Simulation summary

At the DFT-HSE06 level, orthorhombic YAlO3 (yttrium aluminum oxide) in Imma, No. 74 shows a calculated least direct gap of 6.02 eV and a calculated band gap with spin-orbit coupling of 6.02 eV.

According to DFT-HSE06, LaAsO3 in P21/m has a calculated least direct gap of 3.98 eV and a calculated band gap with spin-orbit coupling of 3.98 eV.

At the DFT-HSE06 level, orthorhombic Tl4PbI6 (thallium lead iodide) in Pbam, No. 55 shows a calculated least direct gap of 2.84 eV, a calculated band gap with spin-orbit coupling of 2.25 eV and a calculated least direct gap with spin-orbit coupling of 2.25 eV. Experiment gives it a band gap of 2.35 eV (295 K, optical absorption edge).

According to DFT-HSE06, rhombohedral Li2Fe3VO8 (lithium iron vanadium oxide) in R-3m, No. 166 has a calculated least direct gap of 2.30 eV.

At the DFT-HSE06 level, orthorhombic MnCmGe2O7 in Cmme, No. 67 shows a calculated least direct gap of 3.43 eV and a calculated band gap with spin-orbit coupling of 2.69 eV.

According to r2SCAN+rVV10, monoclinic LiCrP2S7 in C2, No. 5 has a calculated least direct gap of 2.06 eV.

According to DFT-HSE06, rhombohedral TlPtF6 (thallium platinum fluoride) in R-3, No. 148 has a calculated least direct gap of 2.40 eV, a calculated band gap with spin-orbit coupling of 2.23 eV and a calculated least direct gap with spin-orbit coupling of 2.39 eV.

At the DFT-HSE06 level, monoclinic Na3TlCl6 (sodium thallium chloride) in C2, No. 5 shows a calculated least direct gap of 3.87 eV, a calculated band gap with spin-orbit coupling of 3.71 eV and a calculated least direct gap with spin-orbit coupling of 3.86 eV.